DFT (PBE) gives the (100) surface plane of TiPd$_{2}$Ag intermetallic in Pmmn (6.9 Å film) a WF of 4.49 eV. RPBE+D3 predicts that a sheet of GeSe2 in P-3m1 (1 layer) has an ionisation energy of 5.24 eV. PBE+D3(BJ) gives Mo substituting for W (site 4 of 4) in W4S5Te3 in P3m1 (1 in 12) a substitution energy of -0.20 eV. DFT (PBE) predicts that a Cr dopant on a vanadium site (Cr$_\text{V}$) in vanadium cobalt nickel silicide V$_{2}$CoNiSi$_{2}$ in P-4m2 (1 in 8) has a density of states N(E) averaged over approximately E$_{F}$ ± 0.4 eV of 0.638 states/eV per atom, a spin polarisation of the electronic states near the Fermi level of 50.48 %, a total spin magnetic moment of the cell of 4.704 μB and a highest spin moment of any atom of 2.683 μB. DFT (PBEsol) predicts that an In dopant on a Cd site (In$_\text{Cd}$) in AuCdSn$_{2}$ intermetallic in P-3m1 (1 in 9) has an a of 4.484 Å, a c lattice constant of 5.648 Å, a mean dopant–neighbour distance over the 8 closest atoms of 3.037 Å and a relative variation of the volume per atom of 0.615 %. DFT (PBE) predicts that a neutral Li-on-In antisite in LiInO2 in I41/amd (under +1.2% of biaxial strain in the (001) plane, 32-atom cell) has a theoretical largest spacing between adjacent energy levels near the Fermi level of 2.104 eV and a theoretical gap between the highest occupied and lowest unoccupied levels of 0.000 eV. In experiments on LiInO2 (I41/amd), the optical gap is 4.0 eV (from a Tauc plot, at an unstated temperature, by diffuse reflectance, on a powder). DFT (LDA) gives a neutral missing Si atom (v$_\text{Si}$) in silica (SiO$_{2}$) in I4/mcm (24-atom cell) a total spin magnetic moment of the cell of 4 μB and a highest spin moment of any atom of 0.680 μB. PBEsol+D3(BJ) gives a two-dimensional crystal of indium monoselenide (InSe) in R3m (3 layers) a conduction band minimum below the vacuum level of 4.76 eV. When InSe (layered, R3m) is measured, the electron affinity is 4.45 eV (few layers).